Computed values

In2GaAl3As6 in Cm, under biaxial strain of +1% in the (010) plane; DFT (PBE); V/N 25.8 A^3/atom
TbSnAs in P-6m2; MACE-MPA-0 (machine-learned potential); V/N 24.7 A^3/atom
C2Si in P3m1; DFT (PBE); V/N 9.0 A^3/atom
IrCuAl2 in P63mc, -1.2% uniaxial deformation along [1-100]; SevenNet-0 (machine-learned potential); V/N 14.6 A^3/atom
BiScO3 in Pm-3m; DFT (PBEsol); V/N 13.1 A^3/atom; vs lab value: BiScO3 (C2): volume 13.73 Å³/atom (diffraction)
La3FeAl2O9 in P4/mmm; DFT (PBEsol); V/N 10.8 A^3/atom
Mg14CuCoO16 in P4/mmm; DFT (PBEsol); V/N 9.3 A^3/atom
half-Heusler IrMnSb, under biaxial strain of +0.75% in the (111) plane; DFT (PBE); V/N 19.6 A^3/atom
GaAl2N3 in P3m1, +0.5% biaxial strain in the (0001) plane; DFT (PBEsol); V/N 10.8 A^3/atom
AgCu2Al in F-43m, under an applied pressure of 1.5 GPa; PET-OMAD-S (machine-learned potential); V/N 13.3 A^3/atom
Ga4PSb3 in Amm2; DFT (PBE); V/N 27.6 A^3/atom
HfWO4 in P4/mmm; DFT (PBEsol); V/N 10.2 A^3/atom
PbTe in P63/mmc, -4.5% biaxial strain in the (0001) plane; GFN1-xTB (tight binding); V/N 29.0 A^3/atom; vs lab value: unstrained PbTe (Fm-3m): volume 33.73 Å³/atom (diffraction)
Cu2AuIn2 in P3m1, under biaxial strain of -1% in the (10-10) plane; PET-OMAD-S (machine-learned potential); V/N 17.4 A^3/atom
GeSi3O8 in C2; DFT (r2SCAN); V/N 14.3 A^3/atom
IrRhCu6 in P-6m2, at 12 GPa; MACE-MPA-0 (machine-learned potential); V/N 11.9 A^3/atom
Al5N2PAs2 in R3m, -1.6% uniaxial deformation along [0001]; PET-OMAD-S (machine-learned potential); V/N 16.8 A^3/atom
GeSi5N8 in R-3m, under an applied pressure of 1.5 GPa; PET-OMat-S (machine-learned potential); V/N 8.7 A^3/atom
Ca3In in Fm-3m, +1% biaxial strain in the (001) plane; DFT (PBEsol); V/N 31.5 A^3/atom
KSr2AsI2 in P-6m2; DFT (PBEsol); V/N 37.0 A^3/atom
Sc3NSe3 in P-62m, -1.5% uniaxial deformation along [11-20]; CHGNet 0.3.0 (machine-learned potential); V/N 20.1 A^3/atom
HgBa2CoO4 in P4/mmm, -0.75% uniaxial deformation along [100]; PET-OMat-S (machine-learned potential); V/N 19.2 A^3/atom
Zr5CN4 in C2/m; DFT (r2SCAN); V/N 12.3 A^3/atom
HfZrTa2Si4 in Pm; DFT (LDA); V/N 15.6 A^3/atom
ZrSi3O8 in C222; SevenNet-l3i5+D3(BJ) (machine-learned potential); V/N 10.0 A^3/atom
Li2PdP2O7 in Imma; PBE+U; V/N 12.9 A^3/atom; vs lab value: volume 11.42 Å³/atom (diffraction)
cubic AlAs, under an applied pressure of 1 GPa; GFN1-xTB (tight binding); V/N 21.4 A^3/atom; vs lab value: AlAs (F-43m) at ambient pressure: volume 22.67 Å³/atom (diffraction)
CsPbSnI5 in Fmmm, +1% uniaxial deformation along [010]; DFT (PBE); V/N 44.8 A^3/atom
RuCoNiSi6 in Imm2; MACE-MPA-0 (machine-learned potential); V/N 13.9 A^3/atom
Rb2KNi3F9 in P4/mmm; PBE+U; V/N 13.9 A^3/atom
hcp Ti, under an applied pressure of 12 GPa; MEAM (force field); V/N 16.1 A^3/atom; vs lab value: Ti (P63/mmc) at ambient pressure: volume 17.66 Å³/atom (diffraction)
BiSbTe3 in R3m; PET-MAD-S 1.6 (machine-learned potential); V/N 32.4 A^3/atom